Task: estimate the r2SCAN result for WMoP3N (Cm).
Answer: ⟨dNN⟩ (N site, 4-fold coordination) 2.198 Å

Q: What does PBEsol give for ordered Ga0.25Al0.75N (Cm) (-0.75% (001) biaxial strain)?
A: The electron effective mass m* is 0.28 m_e.

Task: estimate the PBE result for KSrCO3F (P-6m2).
Answer: low-frequency dielectric constant 12.1

Q: What does r²SCAN+rVV10 give for antimony sulfobromide (Pnma)?
A: The directional harmonic mean hole mass ⟨1/mh*⟩⁻¹ is 0.738 m_e.

Task: estimate the r2SCAN result for Ag2In (Cm) (-2.4% (001) biaxial strain).
Answer: cell parameter a 14.12 Å, unit-cell parameter b 3.076 Å, lattice constant c 5.193 Å, crystallographic density Dx 9.786 g/cm^3, mean nearest-neighbour distance 2.878 Å and smallest first-neighbour distance of indium 2.867 Å

Task: estimate the r2SCAN result for sodium bismuth sulfide (R-3m).
Answer: calculated band gap 1.82 eV
In experiments on NaBiS2 (alloy, Fm-3m), the band gap is 1.4 eV (nanostructure, optical absorption).

Q: What does PBEsol give for Hf3CoRu2B3 (Amm2) (+2% biaxial strain in the (100) plane, other dimensions held)?
A: The average in-plane stress (σxx + σyy)/2 (tensile > 0) is 10.86 GPa.

Task: estimate the PBEsol result for Ag2CuSn (P2_1/m) (+2% (001) biaxial strain) (remark: doubtful).
Answer: strain-induced change in total energy 2.444 meV atom⁻¹

Task: estimate the PBE result for Y4P3F3 (P2/m).
Answer: lowest zone-center optical phonon frequency (negative if imaginary) 17.97 cm⁻¹

Task: estimate the PBEsol result for TaNb2C3 (Immm) (+2% (001) biaxial strain).
Answer: near-Fermi-level density of states (DOS, window half-width ≈ 0.2 eV) 0.342 states/eV per atom

Q: What does SevenNet-0 (machine-learned potential) give for Co4HfZrSi4 (C2/m) (remark: without LO-TO splitting)?
A: The highest optical phonon frequency at Γ is 461 cm⁻¹.

Task: estimate the PBEsol result for ordered AlP0.6As0.4 (Cm) (remark: doubtful).
Answer: electron effective mass m* 0.32 m_e

Q: What does SevenNet-l3i5 (machine-learned potential) give for RuIr2NbO8 (Cmm2)?
A: The E_f is -1.28 eV per atom.

Q: What does AM05 give for Rb2PbO3 (Cmcm)?
A: The mean atomic volume is 20.7 Å3/atom.
Measurements on Rb2PbO3 (Cmc21) find a volume of 20.34 Å³/atom (diffraction).

Q: What does PBE give for lead scandium tantalate (P4/mmm) (pressurized to 4 GPa) (remark: doubtful)?
A: The directional harmonic mean hole mass ⟨1/mh*⟩⁻¹ is 0.499 m_e.

Q: What does PET-OMat-S (machine-learned potential) give for Pb2SnS2Te (Imm2) (remark: without LO-TO splitting)?
A: The highest optical phonon frequency at Γ is 187 cm⁻¹.

Q: What does PET-OMAD-S+D3(BJ) (machine-learned potential) give for CdI2-type hafnium disulphide (+1.5% (0001) biaxial strain)?
A: The strain-induced change in total energy is 4.350 meV atom⁻¹ and the average in-plane stress (σxx + σyy)/2 (tensile > 0) is 2.291 GPa.

Task: estimate the RPBE result for MnSbO3 (R3m) (-2% (0001) biaxial strain).
Answer: maximum local spin moment 3.682 Bohr magnetons

Q: What does r²SCAN+rVV10 give for ScTaMn4 (P-6m2) (+0.8% (0001) biaxial strain)?
A: The near-Fermi-level density of states (DOS, window half-width ≈ 0.4 eV) is 1.203 states/eV per atom.

Task: estimate the PBEsol result for Zr3Ti3In2C2 (P-4m2) (+1.5% (001) biaxial strain).
Answer: calculated band gap 0.00 eV

Task: estimate the PET-MAD-S 1.6 (machine-learned potential) result for B2AlP2As (P3m1) (+2.4% axial strain in the [0001] direction) (remark: without LO-TO splitting).
Answer: highest optical phonon frequency at Γ 715 cm⁻¹

Task: estimate the PBEsol result for PtSn4 (Ccce) (-1.5% axial strain in the [001] direction).
Answer: near-Fermi-level density of states (DOS, window half-width ≈ 0.2 eV) 0.341 states/eV per atom

Q: What does PET-MAD-S 1.6 (machine-learned potential) give for PNbS5 (Pm) (remark: doubtful: it relaxed to a cell whose proportions differ from the given one's by over 8%; without LO-TO splitting)?
A: The highest optical phonon frequency at Γ is 633 cm⁻¹.

Q: What does PBEsol give for WCr2Si6 (C222) (+2% (001) biaxial strain)?
A: The largest W–ligand distance in the first coordination shell is 2.631 Å and the strain perpendicular to the (001) plane is -1.054 %.

Q: What does PBE give for GaScO3 (R32)?
A: The electron effective mass m* is 0.45 m_e.

Q: What does PBEsol give for ordered Sn0.3Si0.7 (R3m)?
A: The cell parameter a is 4.077 Å, the lattice constant c is 50.03 Å, the crystallographic density Dx is 3.824 g/cm^3, the mean nearest-neighbour distance is 2.414 Å, the smallest first-neighbour distance of silicon is 2.330 Å and the largest Si–ligand distance in the first coordination shell is 2.597 Å.

Task: estimate the SevenNet-0 (machine-learned potential) result for Ga3Al2BN6 (Cm).
Answer: lowest zone-center optical phonon frequency (negative if imaginary) -180.3 cm⁻¹

Task: estimate the rev-vdW-DF2 result for TaMoSe4 (Pm).
Answer: ⟨dNN⟩ (Se site, 3-fold coordination) 2.572 Å

Q: What does PET-OMAD-S (machine-learned potential) give for an ultrathin sheet of SnCdSeTe?
A: The average in-plane Young's modulus of the sheet is 16.76 N/m.

Task: estimate the PET-OMAD-S (machine-learned potential) result for Li3As (Fm-3m).
Answer: lowest zone-center optical phonon frequency (negative if imaginary) 185.7 cm⁻¹

Q: What does HSE06@PBE give for h-magnesia (P6_3/mmc)?
A: The calculated minimum direct band gap is 5.011 eV.
In the lab, MgO (NaCl type, Fm-3m) shows a band gap of 8.0 eV.

Q: What does LDA give for Sn5Ge3 (P-43m)?
A: The mean atomic volume is 28.7 Å3/atom.